Formula; Space group; Case; Theory; Calculated smallest direct gap [eV]; experiment
baddeleyite-type TaNO (010) surface; -; film thickness 5.1 Å; HSE06@PBE; 1.807; bulk TaNO (P21/c): smallest direct gap = 2.67 eV (powder, optical)
wurtzite GaN (10-10) surface; -; film thickness 5.6 Å; PBE+D3; 2.078; bulk GaN (wurtzite, P63mc): band gap = 3.44 eV (300 K)
InP; -; (110) film, about 8 Å thick; HSE06@PBE; 1.830; -
rhombohedral GaAlO3 (11-20) surface; #161; film thickness 7.3 Å; PBE; 2.226; GaAlO3 (alloy, R-3c): band gap = 6.45 eV (film, XPS energy-loss onset)
tetragonal Ba3In2O6 (101) surface; #139; film thickness 4.1 Å; rev-vdW-DF2; 1.192; -
monoclinic CuAlI4; #12; freestanding sheet, 3-layer; PBE; 0.560; -
Ge2N2O; -; (110)-cut slab, thickness ≈ 9 Å, P substituted for the outermost N; HSEsol; 1.231; -
orthorhombic Ga4AlP5 (100) surface; #44; film thickness 7.8 Å; HSE06@PBE; 2.028; -
hexagonal AlHfN2F (11-20) surface; #187; film thickness 10.0 Å; PBE0@PBE; 2.336; -
KF; -; (110)-cut slab, thickness ≈ 11 Å, Na substituted for the outermost K; HSE06; 6.487; -
hexagonal NaBeAs; #194; -; HSEsol; 2.128; -
orthorhombic Sb2Se3; #62; -; PBE+D3(BJ); 0.826; smallest direct gap = 1.17 eV (orthorhombic, 298 K)